{"compound": "KNa2GdI6", "space_group": "C2", "method": "an estimate of Ce³⁺'s light (r²SCAN+U ΔSCF and a learned potential's force constants)", "estimated Stokes shift for trivalent cerium [eV]": 0.08, "predicted full width at half maximum of each of the two Ce³⁺ emission sub-bands at 300 K [meV]": 110}
{"compound": "fluorite-type cobalt disilicide", "space_group": "Fm-3m", "method": "derived from r²SCAN, and from the RPA on the lowest face (on RPBE's orbitals, with r²SCAN's relaxation)", "shear modulus × atomic spacing / surface energy (RPA)": 10.6}
{"compound": "potassium cuprate(III)", "space_group": "Cmcm", "system": "(100) facet", "method": "r²SCAN", "specific surface energy [J m-2]": 0.30}
{"compound": "Ca4Al2Si2O11", "space_group": "C2", "method": "r²SCAN+rVV10", "shear modulus [GPa]": 92, "modulus of elasticity [GPa]": 230}
{"compound": "Y8MgNi3F32", "space_group": "C2/m", "method": "r²SCAN+U", "formation energy per atom [eV/atom]": -3.96}
{"compound": "(001) alpha-stannous oxide surface", "space_group": "P4/nmm", "method": "r²SCAN+rVV10", "ionisation energy [eV]": 4.43, "measured": "SnO (P4/nmm): ionisation energy 4.65 eV (film, p-type, measured in air, photoelectron spectroscopy in air)"}
{"compound": "(0001) ordered Mn5Ge1.5Si1.5 surface", "space_group": "P-62m", "method": "r²SCAN", "specific surface energy [J m-2]": 1.41}
{"compound": "orthorhombic calcium ferrate(IV)", "system": "(121) facet", "method": "r²SCAN", "E_ad of H using r²SCAN [eV]": -1.747}
{"compound": "(311) eta-Nb3Fe3N surface", "method": "r²SCAN+rVV10", "specific surface energy [J m-2]": 3.09}
{"compound": "(1-11) In28Ga3AlO48 surface", "space_group": "P-1", "method": "r²SCAN", "specific surface energy [J m-2]": 1.00}
{"compound": "(101) chalcopyrite-type CuPN2 surface", "method": "r²SCAN", "remark": "may be polar", "specific surface energy [J m-2]": 1.77}
{"compound": "Ca7Mg4CdO12", "space_group": "P3m1", "method": "PBE0", "atomic volume [Å^3/atom]": 12.2}
{"compound": "(120) BiMoO4 surface", "space_group": "Pnna", "method": "r²SCAN", "WF [eV]": 4.51}
{"compound": "MgGa2SnN4", "space_group": "I-42m", "system": "(102) surface", "method": "r²SCAN+rVV10", "specific surface energy [J m-2]": 2.08}
{"compound": "(001) ThAuAl2 surface", "space_group": "Cmcm", "method": "r²SCAN", "specific surface energy [J m-2]": 1.53}
{"compound": "Li3Cu2Zn4", "space_group": "P-3m1", "method": "r²SCAN+rVV10", "bulk modulus B [GPa]": 76}